(201) VO surface (Pmmn, #59) / r²SCAN / surface energy: 1.91 J/m2
BaTaCu2As3 (C2, #5) / r²SCAN / calculated band gap: 0.37 eV
Sc2O3 (R-3, #148) / r²SCAN / volume: 11.9 Å³/atom [experiment: Sc2O3 (Ia-3): volume = 11.92 Å³/atom (diffraction)]
Ni3SnTe4 (R3m) / r2SCAN+rVV10 / energy above competing phases: -3 meV/atom / states at Fermi level: 0.43 per eV per atom
V3SnC (Pm-3m, #221) / r²SCAN / magnetic moment: 0.45 μB/atom
Mg2Rh5ZnB2 (P4/mbm, #127) / r²SCAN / density: 8.53 g/cm³ / energy above competing phases: -74 meV/atom / cohesive energy: 5.08 eV/atom / states at Fermi level: 0.30 per eV per atom
Fe5Pt (P-3m1, #164) / r²SCAN / density: 10.45 g/cm³ / energy above competing phases: -2 meV/atom / cohesive energy: 4.99 eV/atom / states at Fermi level: 0.32 per eV per atom
Sc4N (C2/m, #12) / r²SCAN / formation energy: -0.86 eV/atom
Zr2Be2SiB (P-62m, #189) / r²SCAN / shear modulus: 136 GPa / Young's modulus: 316 GPa
Ca2SiO4 (P4/mmm, #123) / a fit to the RPA's screening (on r2SCAN's bands) / inverse range of the screening: 1.52 Å⁻¹
ScZrN (Cm, #8) / r²SCAN / magnetic moment: 0.00 μB/atom
Ga6Se (P4/mmm, #123) / r²SCAN / density: 5.78 g/cm³ / energy above competing phases: 321 meV/atom / cohesive energy: 2.67 eV/atom / states at Fermi level: 0.37 per eV per atom
HgMoSe2 (R3m, #160) / r2SCAN+rVV10 / density: 8.43 g/cm³ / energy above competing phases: 20 meV/atom / cohesive energy: 3.58 eV/atom
Ga5RuO4 (C2/m) / r²SCAN / formation energy: -1.45 eV/atom
ordered FeGa1.5Al2.5 (P21, #4) / r²SCAN / density: 4.70 g/cm³ / energy above competing phases: 45 meV/atom / cohesive energy: 3.70 eV/atom / states at Fermi level: 0.10 per eV per atom
monoclinic Li2FeSiO4 (P21/c, #14) / r2SCAN+U / shear modulus: 46 GPa / Young's modulus: 119 GPa
CsRbCu4F12 (P21) / r2SCAN+rVV10 / bulk modulus: 43 GPa
WReC2 (Imm2, #44) / r²SCAN / shear modulus: 298 GPa / Young's modulus: 723 GPa
MgInO2 (P42/mmc, #131) / r²SCAN / largest atomic moment: 0.07 μB / magnetisation: 0.00 T / lead of parallel spins over the best other order: -43 meV per magnetic atom
Ca2Ga(CN2)2N (Pm) / r²SCAN / calculated least direct gap: 2.85 eV
LaSc3InN5 (R3m, #160) / r²SCAN / calculated least direct gap: 1.28 eV
Cu2WS7 (Cm, #8) / r2SCAN+D4 / calculated band gap: 1.72 eV
AgZrO3 (P21, #4) / r²SCAN / density: 6.51 g/cm³ / energy above competing phases: 30 meV/atom / cohesive energy: 5.69 eV/atom
Sr3P2Se8 (P1) / r²SCAN / formation energy: -1.18 eV/atom